When NaBaTaReO6 [F-43m] is calculated with r²SCAN, the energy of formation is -2.58 eV per atom.

We ran r2SCAN+rVV10 on CsPO3 [P212121] and found that its energy of formation is -2.50 eV per atom. In experiments on CsPO3 (P21/c), the formation enthalpy is -1241 kJ/mol (298.15 K, National Bureau of Standards evaluation).

We ran r2SCAN+rVV10 on Rb2SmTiSe4 [#166] and found that its energy of formation is -1.68 eV per atom.

We ran r2SCAN+rVV10 on BeMnI [#164] and found that its energy of formation is -0.14 eV per atom.

When MgTiN2 [#166] is calculated with r2SCANh, the energy of formation is -1.59 eV per atom.

We ran GGA-PBE on CdS [#63] and found that its energy of formation is -0.43 eV per atom. In the lab, CdS (α, wurtzite, P63mc) shows a formation enthalpy of -34.5 kcal/mol (298 K).

When Sr2Cu2CoO2S2 [#139] is calculated with r²SCAN, the energy of formation is -1.55 eV per atom.

When PdGeS [#9] is calculated with r2SCAN+rVV10, the energy of formation is -0.46 eV per atom.

We ran r²SCAN on Cs3Al2F9 [#187] and found that its energy of formation is -3.53 eV per atom.

When SrLa2Pt3Bi4 [#122] is calculated with GGA-PBE, the energy of formation is -0.81 eV per atom.

We ran r2SCAN+U on Y2VO5 [#15] and found that its energy of formation is -3.40 eV per atom.

When Li2Ni3Fe2O7 [Cm] is calculated with r2SCAN+U, the energy of formation is -1.63 eV per atom.